CoIr2Si6 in I4/mmm; PET-OMat-S (machine-learned potential); atomic volume 14.7 Å^3/atom
rhombohedral MgCdPb<sub>2</sub>O<sub>6</sub> in R3, #146; PET-MAD-S 1.6 (machine-learned potential); bulk modulus B 131 GPa
Mn in P4132; SevenNet-l3i5 (machine-learned potential); atomic volume 10.9 Å^3/atom; vs experiment: Mn (I-43m): volume = 12.21 Å³/atom (298 K, diffraction)
ScSbSe3, sheet; optB86b-vdW (remark: doubtful); conduction band minimum below the vacuum level 5.26 eV
ε-Hf<sub>3</sub>N<sub>2</sub>, +1% biaxial strain in the (0001) plane; r²SCAN; out-of-plane strain ε<sub>⊥</sub> for the (0001) orientation -0.582 %
CdZnCl4, sheet; HSE; calculated band gap 5.72 eV
tetragonal Mn<sub>3</sub>Co<sub>3</sub>Pt<sub>2</sub> in P4mm, #99; LDA (remark: not the ground state); DOS near E<sub>F</sub> (about ±0.2 eV) 1.485 states/eV per atom; spin polarization around the Fermi energy -21.49 %; largest atomic spin magnetic moment 3.156 Bohr magnetons
Sc2GaAlO6 in Cm, at 7.5 GPa; GGA-PBE; effective mass of electrons 0.54 m_e
Sc2FeAl3 in R-3m; r²SCAN+rVV10 (remark: doubtful); E<sub>form</sub> -0.47 eV per atom
Cs2Pb2Cl3Br3 in P-4m2; PET-MAD-S 1.6 (machine-learned potential); atomic volume 39.3 Å^3/atom
orthorhombic Pt<sub>3</sub>Zn<sub>3</sub>As<sub>2</sub> in Pmm2, #25; GGA-PBEsol; a-axis lattice constant 4.727 angstrom; b 5.797 angstrom; length of lattice vector c 4.478 angstrom; ρ<sub>calc</sub> 12.60 g cm⁻³; mean nearest-neighbour distance 2.602 angstrom
cubic GaN, +3% uniaxial strain along [111]; r²SCAN+D3(BJ); calculated smallest valence-to-conduction band gap at the same k-point 1.939 eV; vs experiment: unstrained GaN (zincblende, F-43m): band gap = 3.3 eV (0 K, direct)
ordered MoS<sub>1.5</sub>Se<sub>0.5</sub>, two-dimensional (2D) nanosheet; GLLB-SC; hole eff. mass (directional harmonic avg.) 0.589 m_e
cubic Ni<sub>3</sub>Zn in Pm-3m, #221; GGA-PBEsol; magnetic moment per atom 0.31 μB/atom
cubic Zr<sub>3</sub>VC<sub>4</sub> in Pm-3m, #221, -2% biaxial strain in the (110) plane; GGA-PBEsol; atomic volume 11.5 Å^3/atom
gamma-GaSe, -1.5% biaxial strain in the (0001) plane; PET-OMat-S+D3(BJ) (machine-learned potential); atomic volume 23.9 Å^3/atom; vs experiment: unstrained GaSe (P63/mmc): volume = 24.24 Å³/atom (diffraction)
trigonal HfSi<sub>3</sub>C<sub>4</sub> in P3m1, #156, on the lattice of TiSi3C4; SevenNet-0 (machine-learned potential); elastic constant C<sub>44</sub> 21.01 GPa
monoclinic Nb<sub>6</sub>CN<sub>5</sub> in P2/m, #10; GGA-PBEsol; DOS near E<sub>F</sub> (about ±0.4 eV) 0.430 states/eV per atom
hexagonal TaWSe<sub>4</sub> in P-6m2, #187; LDA (remark: doubtful: it includes the strain energy of another functional's geometry); E<sub>form</sub> -0.69 eV per atom
hexagonal diamond Si in P63/mmc, +2.4% uniaxial strain along [0001]; PET-OMAD-S (machine-learned potential); atomic volume 20.3 Å^3/atom; vs experiment: unstrained Si (Fd-3m): volume = 20.02 Å³/atom (298 K, diffraction)
HfSiC2 in Pm; PET-MAD-S 1.6 (machine-learned potential); E<sub>form</sub> -0.29 eV per atom
1T-PdSe2 in P-3m1; rev-vdW-DF2; ρ<sub>calc</sub> 7.355 g cm⁻³; mean nearest-neighbour distance 2.542 angstrom; a-axis lattice constant 3.779 angstrom; length of lattice vector c 4.825 angstrom; minimum pair distance r<sub>min</sub> around Pd sites 2.542 angstrom; vs experiment: PdSe2 (distorted pyrite-type orthorhombic, Pbca): density = 6.77 g/cm³
monoclinic ordered Mg<sub>0.4</sub>Zn<sub>0.6</sub>O in C2/m, #12; PET-OMAD-S (machine-learned potential); atomic volume 9.6 Å^3/atom
rhombohedral CuCrO<sub>2</sub> in R-3m, #166; revTPSS (remark: not the ground state); magnetic moment per atom 0.75 μB/atom